{"compound": "OsRuAs4", "space_group": "#10", "system": "-0.75% uniaxial strain along [001]", "method": "DFT-PBE", "lattice constant a [Å]": 5.492, "lattice constant b [Å]": 3.031, "lattice constant c [Å]": 6.199, "density [g/cm³]": 9.511, "mean distance to the nearest neighbour [Å]": 2.454, "shortest distance from As to its first shell of neighbours [Å]": 2.451}
{"compound": "SiO2", "space_group": "Ima2", "system": "-0.75% uniaxial strain along [100]", "method": "DFT-PBEsol", "lattice constant a [Å]": 9.756, "lattice constant b [Å]": 8.689, "lattice constant c [Å]": 5.157, "density [g/cm³]": 1.826, "mean distance to the nearest neighbour [Å]": 1.615, "shortest distance from O to its first shell of neighbours [Å]": 1.609, "observed": "unstrained SiO2 (crystalline silica): density 2.66 g/cm³"}
{"compound": "Y2Au2MgSn", "space_group": "#156", "method": "DFT (r2SCAN)", "lattice constant a [Å]": 4.616, "lattice constant c [Å]": 7.691, "density [g/cm³]": 8.365, "mean distance to the nearest neighbour [Å]": 2.848}
{"compound": "ZrAl5C6", "space_group": "#12", "method": "DFT (r2SCAN)", "lattice constant a [Å]": 9.603, "lattice constant b [Å]": 4.414, "lattice constant c [Å]": 6.145, "density [g/cm³]": 4.007, "mean distance to the nearest neighbour [Å]": 2.122, "β of the conventional cell [°]": 108.4}
{"compound": "Nd2Zn3Tl3", "space_group": "#47", "method": "DFT-PBE", "lattice constant a [Å]": 4.518, "lattice constant b [Å]": 4.716, "lattice constant c [Å]": 9.389, "density [g/cm³]": 9.113, "mean distance to the nearest neighbour [Å]": 3.214, "shortest distance from Zn to its first shell of neighbours [Å]": 3.184}
{"compound": "Ru3WO8", "space_group": "#148", "system": "+0.8% biaxial strain in the (0001) plane", "method": "DFT-PBEsol", "lattice constant a [Å]": 6.888, "lattice constant c [Å]": 8.461, "density [g/cm³]": 8.813, "mean distance to the nearest neighbour [Å]": 1.979, "shortest distance from W to its first shell of neighbours [Å]": 1.970, "longest distance from W to its first shell of neighbours [Å]": 1.970}
{"compound": "BeS2", "space_group": "Cccm", "system": "+1.5% biaxial strain in the (001) plane", "method": "DFT-PBEsol", "lattice constant a [Å]": 5.469, "lattice constant b [Å]": 7.598, "lattice constant c [Å]": 6.072, "density [g/cm³]": 1.925, "mean distance to the nearest neighbour [Å]": 2.092, "shortest distance from S to its first shell of neighbours [Å]": 2.092}
{"compound": "SnGeSb4Te8", "space_group": "R-3m", "method": "rVV10", "lattice constant a [Å]": 4.399, "lattice constant c [Å]": 83.45, "density [g/cm³]": 6.052, "mean distance to the nearest neighbour [Å]": 3.088}
{"compound": "Sn4Ge2SeTe5", "space_group": "P3m1", "system": "+3% biaxial strain in the (0001) plane", "method": "DFT-PBE", "lattice constant a [Å]": 4.499, "lattice constant c [Å]": 21.46, "density [g/cm³]": 5.900, "mean distance to the nearest neighbour [Å]": 3.019, "shortest distance from Sn to its first shell of neighbours [Å]": 2.942, "longest distance from Sn to its first shell of neighbours [Å]": 3.371}
{"compound": "Nb2O5", "space_group": "Pmm2", "system": "-1.6% biaxial strain in the (010) plane", "method": "DFT-PBEsol", "lattice constant a [Å]": 3.747, "lattice constant b [Å]": 7.391, "lattice constant c [Å]": 6.085, "density [g/cm³]": 5.239, "mean distance to the nearest neighbour [Å]": 1.905, "shortest distance from O to its first shell of neighbours [Å]": 1.873, "observed": "unstrained Nb2O5 (phase not stated): density 4.47 g/cm³ (given as specific gravity)"}
{"compound": "ordered Ga0.2Al0.8As", "space_group": "#160", "system": "+1.2% uniaxial strain along [0001]", "method": "DFT-PBEsol", "lattice constant a [Å]": 4.006, "lattice constant c [Å]": 49.74, "density [g/cm³]": 3.980, "mean distance to the nearest neighbour [Å]": 2.461, "shortest distance from As to its first shell of neighbours [Å]": 2.459, "longest distance from As to its first shell of neighbours [Å]": 2.478}
{"compound": "ordered Sn0.25Si0.25Ge0.5", "space_group": "#157", "method": "DFT-PBEsol", "lattice constant a [Å]": 7.116, "lattice constant c [Å]": 6.788, "density [g/cm³]": 4.887, "mean distance to the nearest neighbour [Å]": 2.454, "shortest distance from Si to its first shell of neighbours [Å]": 2.404, "longest distance from Si to its first shell of neighbours [Å]": 2.544}
{"compound": "ilmenite NiTiO3", "space_group": "R-3", "method": "PBE+U", "lattice constant a [Å]": 5.075, "lattice constant c [Å]": 13.96, "observed": "a = 5.037, c = 13.803 Å (diffraction)"}
{"compound": "SrCa2V2O7", "space_group": "Cmcm", "method": "PBE+U", "lattice constant a [Å]": 18.99, "lattice constant b [Å]": 5.615, "lattice constant c [Å]": 5.556}
{"compound": "ordered Si0.5Sn0.5", "space_group": "#166", "method": "DFT-PBE", "lattice constant a [Å]": 4.236, "lattice constant c [Å]": 21.42, "density [g/cm³]": 4.393, "mean distance to the nearest neighbour [Å]": 2.573}
{"compound": "NaHF2", "space_group": "#166", "method": "DFT-PBEsol", "lattice constant a [Å]": 3.488, "lattice constant c [Å]": 13.78, "density [g/cm³]": 2.127, "mean distance to the nearest neighbour [Å]": 1.438, "shortest distance from Na to its first shell of neighbours [Å]": 2.320, "longest distance from Na to its first shell of neighbours [Å]": 2.320, "observed": "a = 3.474, c = 13.75 Å (diffraction), density 2.14 g/cm³"}
{"compound": "La2YScO6", "space_group": "#6", "method": "DFT-PBE", "lattice constant a [Å]": 6.348, "lattice constant b [Å]": 4.040, "density [g/cm³]": 4.993, "mean distance to the nearest neighbour [Å]": 2.155, "β of the conventional cell [°]": 105.6}
{"compound": "CsRbCl8", "space_group": "Pc", "system": "-0.75% biaxial strain in the (100) plane", "method": "DFT-PBE", "remark": "doubtful", "lattice constant a [Å]": 9.491, "lattice constant c [Å]": 10.26, "longest distance from Cs to its first shell of neighbours [Å]": 4.357, "strain normal to the (100) plane [%]": 1.132}
{"compound": "Sr2RuSnO6", "space_group": "#123", "method": "DFT (r2SCAN)", "lattice constant a [Å]": 5.683, "lattice constant c [Å]": 3.989, "density [g/cm³]": 6.330, "mean distance to the nearest neighbour [Å]": 2.158}
{"compound": "Fe2Pd", "space_group": "#187", "method": "DFT-PBEsol", "lattice constant a [Å]": 2.632}
{"compound": "MgHgZn3S5", "space_group": "R3m", "method": "DFT-PBEsol", "lattice constant a [Å]": 3.891, "lattice constant c [Å]": 48.16, "density [g/cm³]": 4.586, "mean distance to the nearest neighbour [Å]": 2.353}
{"compound": "Pb2Hg2S3Se", "space_group": "P3m1", "system": "at 3 GPa", "method": "DFT-PBEsol", "lattice constant a [Å]": 4.148, "lattice constant c [Å]": 15.34, "density [g/cm³]": 7.196, "mean distance to the nearest neighbour [Å]": 2.614, "shortest distance from Se to its first shell of neighbours [Å]": 2.594, "longest distance from Se to its first shell of neighbours [Å]": 2.594}
{"compound": "Cu2TlSe2O10", "space_group": "#12", "method": "DFT-PBEsol", "lattice constant a [Å]": 9.457, "lattice constant b [Å]": 6.070, "lattice constant c [Å]": 8.802, "density [g/cm³]": 4.833, "mean distance to the nearest neighbour [Å]": 1.775, "β of the conventional cell [°]": 118.0}
{"compound": "ordered Ta0.6Nb0.4C", "space_group": "#12", "method": "DFT-PBE", "lattice constant a [Å]": 10.52, "lattice constant b [Å]": 3.166, "lattice constant c [Å]": 7.762, "density [g/cm³]": 11.65, "mean distance to the nearest neighbour [Å]": 2.230, "β of the conventional cell [°]": 119.5}
{"compound": "ordered Pd2Ge0.25Si0.75", "space_group": "#44", "system": "at 4 GPa", "method": "DFT-PBEsol", "lattice constant a [Å]": 3.806, "lattice constant b [Å]": 10.81, "lattice constant c [Å]": 8.137, "density [g/cm³]": 10.00, "mean distance to the nearest neighbour [Å]": 2.454, "mean distance from the Pd site to its first shell of neighbours [Å]": 2.770}
{"compound": "K2PtBr6", "space_group": "Fm-3m", "system": "at 2 GPa", "method": "DFT (LDA)", "lattice constant a [Å]": 9.771, "density [g/cm³]": 5.360, "mean distance to the nearest neighbour [Å]": 2.666, "mean distance from the Pt site to its 6 nearest neighbours [Å]": 2.440, "observed": "K2PtBr6 (J1_1 type, Fm-3m) at ambient pressure: density 4.57 g/cm³ (X-ray density); K2PtBr6 (K2PtCl6 type, Fm-3m) at ambient pressure: a = 10.293 Å"}
{"compound": "TaNb3As2P2", "space_group": "#8", "system": "-2.4% uniaxial strain along [010]", "method": "DFT-PBE", "lattice constant a [Å]": 12.16, "lattice constant b [Å]": 3.322, "lattice constant c [Å]": 6.890, "density [g/cm³]": 8.345, "mean distance to the nearest neighbour [Å]": 2.553, "shortest distance from As to its first shell of neighbours [Å]": 2.604}
{"compound": "ZrPd4AuZn2", "space_group": "#166", "system": "at 5 GPa", "method": "DFT-PBE", "lattice constant a [Å]": 4.459, "lattice constant c [Å]": 21.84, "density [g/cm³]": 11.19, "mean distance to the nearest neighbour [Å]": 2.692, "shortest distance from Zr to its first shell of neighbours [Å]": 2.651, "longest distance from Zr to its first shell of neighbours [Å]": 2.727}
{"compound": "Li5CdAg6Sn4", "space_group": "Fmm2", "system": "-3% uniaxial strain along [001]", "method": "DFT-PBE", "lattice constant a [Å]": 9.564, "lattice constant b [Å]": 12.31, "lattice constant c [Å]": 10.17, "density [g/cm³]": 7.038, "mean distance to the nearest neighbour [Å]": 2.905, "shortest distance from Ag to its first shell of neighbours [Å]": 2.891}
{"compound": "rutile VO2", "system": "+2.4% biaxial strain in the (001) plane", "method": "DFT-PBEsol", "lattice constant a [Å]": 4.649, "lattice constant c [Å]": 2.759, "density [g/cm³]": 4.620, "mean distance to the nearest neighbour [Å]": 1.909, "shortest distance from V to its first shell of neighbours [Å]": 1.909, "longest distance from V to its first shell of neighbours [Å]": 1.968, "observed": "unstrained VO2 (C4 (rutile type), P42/mnm): density 4.65 g/cm³; unstrained VO2 (tetragonal, P42/mnm): a = 4.549 Å"}
{"compound": "Ga3Al4PAs6", "space_group": "#8", "system": "+2% biaxial strain in the (100) plane", "method": "DFT-PBE", "lattice constant a [Å]": 13.26, "lattice constant b [Å]": 4.116, "lattice constant c [Å]": 12.34, "density [g/cm³]": 3.955, "mean distance to the nearest neighbour [Å]": 2.467, "shortest distance from As to its first shell of neighbours [Å]": 2.476}
{"compound": "ordered Hf0.25Ti0.75O2", "space_group": "#71", "system": "-0.75% uniaxial strain along [010]", "method": "DFT-PBE", "lattice constant a [Å]": 6.093, "lattice constant b [Å]": 6.575, "lattice constant c [Å]": 6.673, "density [g/cm³]": 5.591, "mean distance to the nearest neighbour [Å]": 1.973, "shortest distance from O to its first shell of neighbours [Å]": 1.945}